{"compound": "tetragonal Pb2AlNbO6", "space_group": "#123", "method": "DFT-PBEsol", "hole effective mass m_h* harmonically averaged over directions [mₑ]": 0.444}
{"compound": "tetragonal PdPtNi2", "space_group": "#99", "method": "MACE-MPA-0 (machine-learned potential)", "lowest optical-branch frequency at the BZ center (negative for an imaginary mode) [cm⁻¹]": 94.34}
{"compound": "monoclinic Cd2MnZnO4", "space_group": "#8", "method": "DFT-PBE", "average of the 4 shortest interatomic distances from the O site [Å]": 2.133}
{"compound": "wurtzite indium nitride", "method": "PBE+D3(BJ)", "remark": "without LO-TO splitting", "highest-frequency Γ mode without LO–TO splitting [cm⁻¹]": 555, "experimental value": "InN (F-43m): highest zone-centre phonon = 457 cm⁻¹ (film, Raman scattering)"}